Computed values

[HSE06] Na2BiInTe4 in P2/m: volume = 31.6 Å³/atom
[r2SCAN+rVV10] Pb2SnS3 in Immm: volume = 25.6 Å³/atom
[SevenNet-0 (machine-learned potential)] Hf₂TiTaN in P4/mmm, no. 123: volume = 17.3 Å³/atom
[r2SCAN+SOC] Pd₈TeS in P4̄, no. 81: volume = 16.0 Å³/atom
[MACE-MPA-0 (machine-learned potential)] Fe₃GaPb₂ in P6/mmm, no. 191: volume = 18.9 Å³/atom
[HSE06] AuSn₂ in I4/mcm, no. 140 (remark: doubtful: it relaxed to a cell whose proportions differ from the given one's by over 8%): volume = 23.7 Å³/atom; vs measured: AuSn2 (Pbca): volume 23.88 Å³/atom (diffraction)
[r2SCAN+SOC] LaNbO4 in I41/a: volume = 14.2 Å³/atom; vs measured: LaNbO4 (C2/c): volume 13.95 Å³/atom (diffraction)
[PBEsol] NaLiSnF₆ in P312, no. 149: volume = 12.3 Å³/atom